We ran GW (G₀W₀@HSE06) on Ag₂BInS₄ (I4̄) (biaxial ε∥ = +1%, (001) plane) and found that its computed energy gap is 2.5 eV.
When Sr2PtCu3 (R-3m) (on the lattice of Sr2PtPd3) is calculated with WC, the computed energy gap is 0.0 eV.
When Se₃Zr (P2₁/m) (biaxial ε∥ = -3%, (001) plane) is calculated with r2SCAN+D3(BJ) (remark: without LO-TO splitting), the highest optical phonon frequency at Γ is 298 cm-1. Experimentally, unstrained Se3Zr (monoclinic quasi-1D Se3Zr, P21/m) has a highest zone-centre phonon of 302 cm⁻¹ (300 K, Raman scattering).
When CuGaMg₄ (I422) (biaxial ε∥ = +3%, (100) plane) is calculated with MS-B86bl, the cell volume per atom is 20 A^3/atom.
We ran WC on AlMnRh₂ (P4/mmm) and found that its electronic density of states near the Fermi level (within about 0.2 eV) is 0.474 states/eV per atom, its Fermi-surface average of vF is 2.970 10⁵ m/s, its spin polarisation near the Fermi level is 74.14 % and its max. atomic spin moment ms is 3.435 μ_B.
When BiI₆InRb₂ (R3̄) is calculated with HISS+SOC (remark: doubtful: the gap is so narrow that the bands may be crossed or inverted), the computed direct band gap is 0.119 eV.
We ran PET-OMat-S (machine-learned potential) on Ag₃Al₂InY₆ (Immm) (cell parameters taken from Mg₃Y₆Al₂In) and found that its frequency of the lowest Γ-point optical mode (negative values denote imaginary frequencies) is 27.75 cm-1.
We ran HSE on PdAg (P-6m2) (remark: doubtful: it includes the strain energy of another functional's geometry) and found that its heat of formation is -0.1 eV/atom.
We ran LDA on AuIn₂Zr (P4/mmm) and found that its cell volume per atom is 20 A^3/atom.
When Ge₂Si (Fm3̄m) is calculated with r2SCAN+rVV10, the electronic density of states near the Fermi level (within about 0.2 eV) is 0.462 states/eV per atom and the Fermi-surface average of vF is 12.77 10⁵ m/s.
We ran r²SCAN on NbNiRh (I4mm) and found that its electronic density of states near the Fermi level (within about 0.2 eV) is 0.468 states/eV per atom, its Fermi-surface average of vF is 3.789 10⁵ m/s, its Drude plasma energy ħω_p averaged over directions is 4.066 eV, its intraband plasma frequency ωp (E ∥ ab) is 4.187 eV, its c-axis Drude plasma frequency is 3.814 eV and its product of resistivity and electron mean free path, averaged over directions is 14.52 10⁻¹⁶ Ω m².
We ran LDA on Cd₂HfO₄ (C2/m) and found that its electron effective mass is 0.28 m0.
We ran HSE on Al₅CoW (P4/mmm) and found that its heat of formation is -0.1 eV/atom.
We ran GGA-PBEsol on HfO₃Zn (R3c) and found that its bulk modulus K is 180 GPa.
When Cd3STe2 (Imm2) (-3% biaxial strain in the (001) plane) is calculated with Stillinger-Weber (force field), the frequency of the lowest Γ-point optical mode (negative values denote imaginary frequencies) is 67.77 cm-1.
We ran AM05+SOC on Cs₂HgTe (Fm3̄m) and found that its computed energy gap is 1.6 eV.